DFT results

* Ac4O5Te in I-4, No. 82: hybrid DFT (HSE06) theoretical minimum direct band gap 2.90 eV
* ordered BaSb0.5As0.5 in P212121, No. 19: r2SCAN+rVV10 E_f -1.24 eV per atom
* EuRe2 in P63/mmc: DFT (r2SCAN) G 30 GPa, elastic modulus (E) 86 GPa
* ErOsSi in Pnma, No. 62: DFT (PBE) atomic volume 17.7 Å³/atom
* ZrOsSi in Ima2: DFT (PBE) net magnetization 0.00 μB per atom
* monoclinic Ag2CO3: r2SCAN+D4 E_f -0.87 eV per atom; vs experimental value: formation enthalpy -505.8 kJ/mol (powder, 298 K, standard thermochemical value)
* SrLaFeO3 in R-3m: r2SCAN+U E_f -2.64 eV per atom
* RbAgO2 in Pmmm, No. 47: DFT (r2SCAN) E_hull (compound itself excluded from the hull) 17 meV per atom
* MgCdSiS4 in I-4: hybrid DFT (HSE06) theoretical minimum direct band gap 3.87 eV
* Ra2FeMoO6 in P-6m2: DFT (r2SCAN) ρ_calc 7.85 g cm⁻³, atomisation energy per atom 5.46 eV per atom, total density of states (TDOS) at EF 0.28 per eV per atom
* KBiP2S6 in P21, No. 4: DFT (PBE) theoretical minimum direct band gap 2.32 eV; vs experimental value: optical gap 2.3 eV (give or take 0.1, at room temperature, by diffuse reflectance, on a powder)
* Na2ThTeO6 in P21, No. 4, element: Th: PBEsol, harmonic lowest Γ-point optical phonon frequency (PBEsol, negative if imaginary) 81 cm^-1, highest zone-centre vibrational frequency in PBEsol neglecting LO–TO splitting 761 cm^-1, PBEsol frequency of the softest cell-doubling mode (negative values denote imaginary modes) 36 cm^-1, GGA-PBEsol frequency of the leading phonon instability (negative, 0 if absent) 0 cm^-1, maximum lattice vibrational frequency at the PBEsol level 788 cm^-1, ⟨ωph⟩ from PBEsol 318 cm^-1